DFT results

PBE run on trigonal ordered WS0.5Se1.5 in P-3m1 finished: computed band-gap energy = 0.7 eV
GW (G0W0@PBE) run on InAlN2 in P3m1 finished: computed band-gap energy = 1.9 eV [experimental value: Al0.5In0.5N (alloy, wurtzite, P63mc): optical gap 2.56 eV (film, sputtered on sapphire, degenerate n-type 10^20-10^21 cm-3, Burstein-Moss shifted)]
PBEsol+SOC run on tetragonal MgCuPI in P4/mmm, on the lattice of MgCuPBr finished: computed band-gap energy = 0.0 eV
AM05 run on Si2AsP, sheet, -2% biaxial strain in its plane finished: computed band-gap energy = 1.8 eV
LDA run on hexagonal graphite (carbon), +2% biaxial strain in the (0001) plane, other dimensions held finished: computed band-gap energy = 0.0 eV [experimental value: unstrained C (graphite, P63/mmc): band gap 0.0 eV (0 K)]
LDA run on tetragonal indium(II) sulfide (InS) in I4/mcm, +1.5% uniaxial strain along [001], other dimensions held finished: computed band-gap energy = 0.3 eV [experimental value: unstrained InS (β, orthorhombic, Pnnm): band gap 2.07 eV (indirect)]
r²SCAN run on alpha-gallium(III) phosphate in P3_121, at 16 GPa finished: computed band-gap energy = 5.7 eV [experimental value: GaPO4 (P3121) at ambient pressure: band gap 7.1 eV]
PBEsol run on hexagonal SrIn2P2 in P6_3/mmc, +1.5% uniaxial strain along [0001] finished: computed band-gap energy = 0.4 eV
HSE06@PBE run on hexagonal yttrium(III) oxide in P-3m1, +3% shear strain between [11-20] and [0001] finished: computed band-gap energy = 5.9 eV [experimental value: unstrained Y2O3 (Ia-3): band gap 5.6 eV (approximate)]
r2SCAN+rVV10 run on orthorhombic ZnSiN2 in Pna21, +1.5% uniaxial strain along [100], other dimensions held finished: computed band-gap energy = 3.7 eV
PBE0 run on HgZnTe2 in P3m1 finished: computed band-gap energy = 1.3 eV
GW (G0W0@PBE) run on tetragonal ordered HfSn0.5Si0.5O4 in I-4m2, +3% biaxial strain in the (001) plane finished: computed band-gap energy = 5.0 eV
PBE+U run on BaCaTi2O6 in Pm finished: computed band-gap energy = 2.5 eV
PBEsol run on monoclinic Ti2HfMoC4 in P2/m, +3.6% uniaxial strain along [001] finished: computed band-gap energy = 0.0 eV
PBE run on orthorhombic ordered TlGaPSb0.5As0.5 in Pmm2 finished: computed band-gap energy = 0.0 eV
PBE run on monoclinic ordered Mg0.5Zn0.5O in Pm, +0.5% biaxial strain in the (001) plane finished: computed band-gap energy = 2.1 eV [experimental value: Mg0.5Zn0.5O (alloy): band gap 4.5 eV (film)]
PBEsol run on monoclinic ordered InSe0.25S0.75 in Pm (remark: doubtful) finished: computed band-gap energy = 0.8 eV
HSE06@PBE run on monoclinic SnPtS2Se2 in P2/m finished: computed band-gap energy = 0.8 eV
PW91 run on cubic Pb2TiSnO6 in Fm-3m finished: computed band-gap energy = 2.5 eV
GLLB-SC run on WSSe, free-standing 2D crystal, +2% uniaxial strain along a shortest lattice vector finished: computed band-gap energy = 2.1 eV
HSE06@PBE run on monoclinic HfMoO5 in Pm finished: computed band-gap energy = 2.2 eV
HSE06+D3(BJ) run on rhombohedral Cs6OBr4 in R-3c, +1.6% biaxial strain in the (0001) plane finished: computed band-gap energy = 2.8 eV
AM05 run on orthorhombic ordered Co2Hf0.5Zr0.5Si2 in Cmmm, +3% uniaxial strain along [010] finished: computed band-gap energy = 0.0 eV
PBE run on Y2Sc4AlN7 in Imm2, +3% uniaxial strain along [100] finished: computed band-gap energy = 0.2 eV
HSE06@PBE run on Sr2HfZrO6 in P4/mmm finished: computed band-gap energy = 5.4 eV
LDA run on CuZr in Pm-3m, +3% biaxial strain in the (111) plane, other dimensions held finished: computed band-gap energy = 0.0 eV
GW (G0W0@PBE) run on monoclinic ZrPtS4 in P2/m, -3% biaxial strain in the (100) plane (remark: doubtful: the step to a band edge, which was taken from another method's bands, may not hold here) finished: computed band-gap energy = 1.1 eV
HSE06@PBE run on orthorhombic ordered SnS1.5Se0.5 in Imm2 finished: computed band-gap energy = 1.5 eV
GFN1-xTB (tight binding) run on beta-trisilicon tetranitride, +1.2% uniaxial strain along [1-100] finished: computed band-gap energy = 4.8 eV [experimental value: unstrained Si3N4 (amorphous): band gap 5.0 eV (stoichiometric)]
HSE06@PBE run on trigonal ordered Ge0.25Si0.75O2 in P3m1 finished: computed band-gap energy = 6.8 eV
GLLB-SC run on InAlP2 in P-4m2 finished: computed band-gap energy = 2.6 eV [experimental value: Al0.5In0.5P (alloy, F-43m): smallest direct gap 2.69 eV (film, 5 K)]
r²SCAN run on trigonal ordered W0.5Mo0.5SeTe in P3m1 finished: computed band-gap energy = 0.2 eV